First-principles data

According to SG4, Ir1 Ta9 (C2/m, no. 12) has an average DOS within approximately ±0.2 eV of the Fermi level of 0.910 states/eV per atom.
According to PBEsol, Ag1 Lu1 Si1 (P6̄2m, no. 189) (shear strain of +3.38% between the [11̄00] and [112̄0] directions) has an average DOS within approximately ±0.2 eV of the Fermi level of 0.153 states/eV per atom, an energy relative to the unstrained structure of 4.166 meV per atom and a shear stress component of 2.141 GPa.
According to PBEsol, S4 Zr5 (I4/m, no. 87) (+1.5% equibiaxial strain in (001), other strain components zero) has an average DOS within approximately ±0.2 eV of the Fermi level of 0.745 states/eV per atom, an energy relative to the unstrained structure of 5.687 meV per atom and a half-trace of the in-plane stress tensor (compression negative) of 2.970 GPa.
According to rev-vdW-DF2, HfTe3Se (Ama2) has an average DOS within approximately ±0.2 eV of the Fermi level of 0.187 states/eV per atom.
According to BEEF-vdW, In4NAsBi2 (P3m1) (on the lattice of In4NAsSb2) has an average DOS within approximately ±0.2 eV of the Fermi level of 0.305 states/eV per atom.
At the MVS level, Pt6 Se1 (R3̄m, no. 166) shows an average DOS within approximately ±0.2 eV of the Fermi level of 0.616 states/eV per atom.
According to vdW-DF-C09, Cs2 F6 Ir1 (Fm3̄m, no. 225) (+1% biaxial strain parallel to (111)) has an average DOS within approximately ±0.2 eV of the Fermi level of 0.914 states/eV per atom, a spin polarization ratio near the Fermi energy of -97.72 % and a largest atomic spin magnetic moment of 0.667 μ_B.
At the r²SCAN+D3(BJ) level, S2 Se2 Sn1 Ti1 (Cm, no. 8) shows an average DOS within approximately ±0.2 eV of the Fermi level of 0.195 states/eV per atom.
At the r2SCAN level, Ba2Au6SiGe (P4mm) shows an average DOS within approximately ±0.2 eV of the Fermi level of 0.469 states/eV per atom.
According to LDA+SOC, As1 Hf1 Sb1 Ti1 (P6₃mc, no. 186) has an average DOS within approximately ±0.2 eV of the Fermi level of 0.711 states/eV per atom.
According to TM, Nb3 Pt2 Ta3 (Pmm2, no. 25) has an average DOS within approximately ±0.2 eV of the Fermi level of 1.186 states/eV per atom.
At the LDA level, D019 Fe₃Ga (-1% uniaxial deformation along [0001]) shows an average DOS within approximately ±0.2 eV of the Fermi level of 0.877 states/eV per atom, a spin polarization ratio near the Fermi energy of 24.12 %, a largest atomic spin magnetic moment of 1.972 μ_B, an energy relative to the unstrained structure of 1.031 meV per atom and a uniaxial normal stress (compression negative) of -3.171 GPa. In the lab, unstrained Fe3Ga (Fm-3m) shows an ordered moment of 2.5 μB (for Fe).
At the LDA level, In1 Ni3 (P6₃/mmc, no. 194) shows an average DOS within approximately ±0.2 eV of the Fermi level of 1.407 states/eV per atom and a largest atomic spin magnetic moment of 0.000 μ_B.
According to PBEsol, Ge1 Ti1 W1 (P4/nmm, no. 129) has an average DOS within approximately ±0.2 eV of the Fermi level of 0.726 states/eV per atom.
According to AM05, As1 Mg1 Ni1 (F4̄3m, no. 216) (constrained to the NiZnAs lattice) has an average DOS within approximately ±0.2 eV of the Fermi level of 0.486 states/eV per atom, an average Fermi velocity of 6.176 10⁵ m/s and a largest atomic spin magnetic moment of 0.000 μ_B.
According to r2SCAN, Co1 Fe7 (Pmmm, no. 47) (constrained to the Fe₇Pt lattice) has an average DOS within approximately ±0.2 eV of the Fermi level of 0.664 states/eV per atom, a spin polarization ratio near the Fermi energy of -61.24 %, a largest atomic spin magnetic moment of 2.956 μ_B and a local orbital moment on the most magnetic species of 0.049 μ_B.
At the rev-vdW-DF2 level, Nb2 Pd1 S6 (C2/m, no. 12) (-2% uniaxial deformation along [010]) shows an average DOS within approximately ±0.2 eV of the Fermi level of 0.164 states/eV per atom.
According to vdW-DF, Sb (Im-3m) (at 2 GPa) has an average DOS within approximately ±0.2 eV of the Fermi level of 0.678 states/eV per atom and an average Fermi velocity of 13.21 10⁵ m/s.
At the HSE12s level, Au1 Bi1 In2 Sn1 (P3m1, no. 156) (+1.5% biaxial strain parallel to (0001)) shows an average DOS within approximately ±0.2 eV of the Fermi level of 0.380 states/eV per atom.
According to r2SCAN, Cu2 Sb1 Sn1 (Cmmm, no. 65) has an average DOS within approximately ±0.2 eV of the Fermi level of 0.376 states/eV per atom and an average Fermi velocity of 10.68 10⁵ m/s.
According to rev-vdW-DF2, Hf3AuN (Pm-3m) (-1% biaxial strain in the (110) plane) has an average DOS within approximately ±0.2 eV of the Fermi level of 0.539 states/eV per atom.
According to HSE12, Co1 Mn1 Zn4 (Immm, no. 71) (constrained to the MnRuZn₄ lattice) has an average DOS within approximately ±0.2 eV of the Fermi level of 0.198 states/eV per atom, a spin polarization ratio near the Fermi energy of -19.16 % and a largest atomic spin magnetic moment of 4.307 μ_B.
According to r2SCAN, Nb5 Sn1 (Cmmm, no. 65) has an average DOS within approximately ±0.2 eV of the Fermi level of 0.798 states/eV per atom, a Hill shear modulus of 53.56 GPa, an E_Hill of 145.4 GPa, a VRH Poisson's ratio of 0.357, a longitudinal acoustic velocity (polycrystalline average) of 5.255 km s⁻¹ and a transverse wave speed cT in a polycrystalline solid of 2.479 km s⁻¹.
According to r2SCAN, Ag1 Ti2 (I4/mmm, no. 139) (+1.5% uniaxial deformation along [100]) has an average DOS within approximately ±0.2 eV of the Fermi level of 0.525 states/eV per atom, an average Fermi velocity of 3.944 10⁵ m/s, an energy relative to the unstrained structure of 1.191 meV per atom and a uniaxial normal stress (compression negative) of 1.807 GPa.
At the LDA level, Fe2 Se6 Sr1 (P3̄1m, no. 162) (remark: doubtful: the cell's symmetry or starting geometry may have kept it from a lower structure) shows an average DOS within approximately ±0.2 eV of the Fermi level of 0.787 states/eV per atom, a spin polarization ratio near the Fermi energy of -2.48 % and a largest atomic spin magnetic moment of 0.483 μ_B.
At the rVV10 level, Fe2 Te1 (Cmcm, no. 63) (remark: doubtful) shows an average DOS within approximately ±0.2 eV of the Fermi level of 0.724 states/eV per atom and a largest atomic spin magnetic moment of 0.470 μ_B.
At the r2SCAN level, Ag7 Ni3 (C2/m, no. 12) shows an average DOS within approximately ±0.2 eV of the Fermi level of 0.509 states/eV per atom, a spin polarization ratio near the Fermi energy of -41.95 % and a largest atomic spin magnetic moment of 0.672 μ_B.
At the PBEsol level, Cd1 Eu2 In6 (P3̄m1, no. 164) shows an average DOS within approximately ±0.2 eV of the Fermi level of 1.132 states/eV per atom, a spin polarization ratio near the Fermi energy of 60.53 %, a Hill shear modulus of 16.46 GPa, an E_Hill of 44.37 GPa, a c11 of 72.53 GPa and a c12 of 36.14 GPa.
At the HSE06 level, Pu1 Rh3 (Pm3̄m, no. 221) (remark: doubtful: the cells may be in different spin or electronic states, so their differences needn't come from the stated change) shows an average DOS within approximately ±0.2 eV of the Fermi level of 1.656 states/eV per atom and an average Fermi velocity of 2.567 10⁵ m/s.
According to r2SCAN, Co2 Ni5 Sn1 (I4/mmm, no. 139) has an average DOS within approximately ±0.2 eV of the Fermi level of 0.787 states/eV per atom, a spin polarization ratio near the Fermi energy of -56.30 % and a largest atomic spin magnetic moment of 2.021 μ_B.
At the PBEsol level, Co7 Mn1 (Fm3̄m, no. 225) (+1% biaxial strain parallel to (110)) shows an average DOS within approximately ±0.2 eV of the Fermi level of 1.370 states/eV per atom, a largest atomic spin magnetic moment of 2.298 μ_B and an energy relative to the unstrained structure of 2.246 meV per atom.
At the HSE06 level, Cu4 Sc3 (I4/mmm, no. 139) shows an average DOS within approximately ±0.2 eV of the Fermi level of 0.386 states/eV per atom, a spin polarization ratio near the Fermi energy of 19.47 % and a largest atomic spin magnetic moment of 0.332 μ_B.